DFT results

Na4Mn3Sb2O10 (space group P-1) was studied in HSE06, on the structure from r²SCAN+U, of the electrons alone, at long wavelengths, where its birefringence Δn equals 0.087 and its index of refraction equals 1.840.
lead aluminate (space group Ama2, No. 40) was studied in HSE06, of the electrons alone, at long wavelengths, where its birefringence Δn equals 0.041 and its index of refraction equals 1.820. As measured, PbAl2O4 (phase not stated) has a refractive index of 1.85 (at 589 nm, along c).
Within r²SCANh, of the electrons alone, at long wavelengths, BaGa2SiSe6 (space group P1) is found to have a birefringence Δn of 0.077 and an index of refraction of 2.408.
Mg3FeO4 (space group Pm-3m) was studied in HSE06, on the structure from r²SCAN+U, of the electrons alone, at long wavelengths, where its birefringence Δn equals 0.004 and its index of refraction equals 1.860.
InNaSe2 (space group I-42d, No. 122) was studied in r²SCAN, of the electrons alone, at long wavelengths, where its birefringence Δn equals 0.002 and its index of refraction equals 2.216.
Within r²SCAN, of the electrons alone, at long wavelengths, Ta2Mg2O7 (space group C2/m, No. 12) is found to have a birefringence Δn of 0.108 and an index of refraction of 1.821.
AsPO5 (space group P212121, No. 19) was studied in HSE06, of the electrons alone, at long wavelengths, where its birefringence Δn equals 0.047 and its index of refraction equals 1.708.
zinc aluminate spinel was studied in HSE06, of the electrons alone, at long wavelengths, where its birefringence Δn equals 0.000 and its index of refraction equals 1.773. Experimentally, it has a refractive index of 1.805 (spinel, at 589 nm, artificial).
Within HSE06, of the electrons alone, at long wavelengths, SrCa2P2O8 (space group R-3m, No. 166) is found to have a birefringence Δn of 0.014 and an index of refraction of 1.706.
Within HSE06, on the structure from r²SCAN+U, of the electrons alone, at long wavelengths, WO(PO4) (space group Pna21) is found to have a birefringence Δn of 0.375 and an index of refraction of 2.072.
alpha-diantimony trioxide was studied in r²SCANh, of the electrons alone, at long wavelengths, where its birefringence Δn equals 0.000 and its index of refraction equals 1.977. In the lab, it shows a refractive index of 2.087 (at 589 nm). In the lab, Sb2O3 (valentinite, Pccn) shows a size of the birefringence of 0.17 (single crystal).
Cr3RbO8 (space group C2/m, No. 12) was studied in HSE06, on the structure from r²SCAN+U, of the electrons alone, at long wavelengths, where its birefringence Δn equals 0.237 and its index of refraction equals 1.883.
Sr14Nb6O29 (space group P1) was studied in HSE06, of the electrons alone, at long wavelengths, where its birefringence Δn equals 0.031 and its index of refraction equals 1.866.
Within HSEsol, of the electrons alone, at long wavelengths, SnCdRb2S4 (space group I-42m, No. 121) is found to have a birefringence Δn of 0.250 and an index of refraction of 2.085.
TaNaN2 (space group R-3m, No. 166) was studied in HSE06, of the electrons alone, at long wavelengths, where its birefringence Δn equals 0.956 and its index of refraction equals 2.641.
MnMgBi2O6 (space group R3, No. 146) was studied in HSE06, on the structure from r²SCAN+U, of the electrons alone, at long wavelengths, where its birefringence Δn equals 0.063 and its index of refraction equals 2.455.